Calculated properties

crystal; symmetry; system; theory; remark; result; expt.
YSi2TaS8; I-4m2; -; hybrid DFT (HSE06); -; average electron effective mass 1.09 m_e; -
Ag2SnSeTe2; Cmc21; -; PET-MAD-S 1.6 (machine-learned potential); -; volume per atom 32 Å³ per atom; -
ordered SbSe0.5S1.5; Cm; -; r2SCAN+D3(BJ); -; volume per atom 26 Å³ per atom; -
Fe3Ga; Immm; +1% uniaxial strain along [010]; hybrid DFT (HSE06); -; volume per atom 13 Å³ per atom; unstrained Fe3Ga (Pm-3m): volume 12.67 Å³/atom (diffraction)
TiCu2Sb; P4/mmm; -; MS-B86bl; -; volume per atom 15 Å³ per atom; -
GaB2NP2; P3m1; -; DFT (PBEsol); -; lowest optical phonon frequency at Γ (imaginary shown as negative) 141.5 cm⁻¹; -
Cu2B2STe2Se; C2; -; r2SCAN+D3(BJ); doubtful: it includes the strain energy of another functional's geometry; ΔE_mix vs. C2 Cu2B2SSe3 and C2 Cu2B2STe3 20.36 meV/atom; -
NbPdGeSi; Pmn21; -; optB86b-vdW; -; average DOS within approximately ±0.2 eV of the Fermi level 0.809 states/eV per atom; -
Ag2MgGeS2Te2; Fmm2; -; DFT (r2SCAN); -; heat of formation -0.4 eV per atom; -
CsRbPdF4; Pmmm; -; WC; -; volume per atom 22 Å³ per atom; -
Pd2Te2I3Br; Pm; -; DFT (PBEsol); -; average DOS within approximately ±0.4 eV of the Fermi level 0.213 states/eV per atom; -
BaPtZn; P63/mmc; -; PET-OMat-S (machine-learned potential); without LO-TO splitting; maximum zone-center phonon frequency (no LO-TO splitting) 166 cm⁻¹; -